Calculated properties

We ran r2SCAN+rVV10 on B2 GaRh and found that its mean atomic volume is 13.4 Å³ per atom. In the lab, GaRh (Pm-3m) shows a volume of 13.55 Å³/atom (diffraction).
We ran DFT-r2SCAN on Sc2PdSrO6 (space group P2_1/c) and found that its formation energy from the elements is -2.71 eV/atom.
We ran r2SCAN+rVV10 on Cd3HgTl2Te5 (space group Cm) and found that its E is 29 GPa.
When pyrite-type nickel diselenide (space group Pa-3) is calculated with r2SCAN+rVV10, the calculated density is 6.69 g/cm^3, the decomposition energy ΔEd (compound minus competing phases) is -42 meV/atom, the cohesion energy is 3.78 eV/atom and the density of states at the Fermi level is 0.18 per eV per atom. In experiments on NiSe2 (Pa-3), the density is 6.7948 g/cm³ (300 K).
We ran DFT-PBEsol on Bi2Te3 (space group R-3m) and found that its calculated density is 7.90 g/cm^3 and its decomposition energy ΔEd (compound minus competing phases) is -53 meV/atom. As measured, it has a density of 7.73 g/cm³ (tetradymite).
We ran r2SCAN+D4 on P4S10 (phosphorus(V) sulfide) (space group R3) and found that its elastic shear modulus is 4 GPa and its E is 9 GPa.
When SnCa2S4 (space group P-1) is calculated with r2SCAN+rVV10, the calculated density is 3.34 g/cm^3, the decomposition energy ΔEd (compound minus competing phases) is 282 meV/atom and the cohesion energy is 4.25 eV/atom. As measured, SnCa2S4 (orthorhombic, Pnma) has a density of 2.9256 g/cm³ (calculated from X-ray cell).
We ran r2SCAN+U on CoZnO2 (space group Pmn2_1) and found that its mean atomic volume is 11.9 Å³ per atom.
We ran DFT-r2SCAN on SnMn4Y (space group F-43m) and found that its maximum atomic magnetic moment μ_max is 3.64 Bohr magnetons, its saturation magnetic polarisation Js is 0.00 T, its abs(P(EF)) is 0.00 % and its FM stabilisation energy against the most favourable competing order is -132 meV per magnetic atom.
We ran optB86b-vdW on Bi2Sb2Se3 (space group R-3m) and found that its total magnetic moment per atom is 0.00 Bohr magnetons per atom.
When Sc2FeCuO6 (space group P2/m) is calculated with r2SCAN+U, the calculated density is 4.61 g/cm^3 and the decomposition energy ΔEd (compound minus competing phases) is 34 meV/atom.
We ran r2SCAN+U on NiCu3O6 (space group P1) and found that its calculated density is 6.07 g/cm^3 and its decomposition energy ΔEd (compound minus competing phases) is 97 meV/atom.
We ran r2SCAN+rVV10 on WAlO5 (space group P-1) and found that its formation energy from the elements is -2.47 eV/atom.
We ran DFT-HSE06 on chalcopyrite magnesium silicon nitride and found that its calculated minimum vertical gap between the valence and conduction bands is 4.97 eV, its calculated density is 3.17 g/cm^3 and its decomposition energy ΔEd (compound minus competing phases) is 34 meV/atom. In the lab, MgSiN2 (Pna21) shows a smallest direct gap of 6.35 eV (film, optical transmittance) and a density of 3.12 g/cm³ (X-ray density, X-ray powder diffraction).
We ran DFT-r2SCAN on Al3ScO6 (space group Pna2_1) and found that its calculated density is 3.75 g/cm^3, its decomposition energy ΔEd (compound minus competing phases) is 52 meV/atom and its cohesion energy is 6.58 eV/atom.
When Pd2Nb4Ca (space group P-1) is calculated with DFT-r2SCAN, the formation energy from the elements is -0.25 eV/atom.